| formula | space group | case | theory | remark | result | experiment |
|---|---|---|---|---|---|---|
| tetragonal SrMg6Ga2 | P4/mmm | - | MN12-L | - | density of states within about 0.4 eV of the Fermi level 0.504 states/eV per atom | - |
| hexagonal platinum ditelluride (PtTe2) | P6_3mc | 2D sheet, 1 layer | r²SCAN+D3(BJ) | - | calculated band gap 0.80 eV | PtTe2 (layered 1T, P-3m1): band gap = 0.5 eV (monolayer, scanning tunneling spectroscopy) |
| tetragonal Sc2HfRu3 | P4/mmm | - | MACE-MPA-0 (machine-learned potential) | - | bulk modulus 154 GPa | - |
| TaNi2Ga | Fm-3m | (110) surface, 8.4 Å film | SevenNet-l3i5 (machine-learned potential) | - | surface energy 1.44 J/m2 | - |
| tetragonal Cu5ZnO8 | I-4m2 | Li dopant on a Cu site (LiCu) (4-fold site), 1 in 10 | LDA | doubtful: the run may have ended in a false, metastable or unconverged electronic or spin state | density of states within about 0.4 eV of the Fermi level 0.980 states/eV per atom; net spin moment of the cell 0.020 μB; largest spin moment on one atom 0.005 μB | - |
| hexagonal Y2CN2O2 | P6_3/mmc | - | HSE06 | - | calculated widest gap near the Fermi level 5.191 eV; calculated gap between filled and empty levels 5.191 eV | - |
| monoclinic InAlP2 | Pm | Si dopant on a P site (SiP) (site 1 of 6), 1 in 12 | PBEsol | doubtful | substitution energy 1.89 eV | - |
| Ti4Nb3Pt2 | - | (10-10) film, about 8 Å thick (on the ordered crystal's own axes), with Pd for the outermost Pt | PBEsol | - | work function 3.89 eV | - |
| SrMgGa4 | - | (10-10) slab, about 12 Å thick (on the ordered crystal's own axes), with Pb for the outermost Ga | TM | - | calculated band gap 0.00 eV | - |
| Sb2SeTe2 | Pnma | neutral Sb-on-Se antisite, 40-atom cell, from the pure elements | HSE06 | doubtful: it includes the strain energy of another functional's geometry | defect formation energy 1.55 eV | - |
| tetragonal Al3B2As5 | I-4m2 | neutral missing Al atom (VAl) (site 1 of 2), 50-atom cell | PBEsol | doubtful | net spin moment of the cell 0.083 μB; largest spin moment on one atom 0.014 μB | - |
| Pd3SbO8 | R-3m | neutral O interstitial, 24-atom cell | r2SCAN | - | density of states within about 0.4 eV of the Fermi level 0.365 states/eV per atom | - |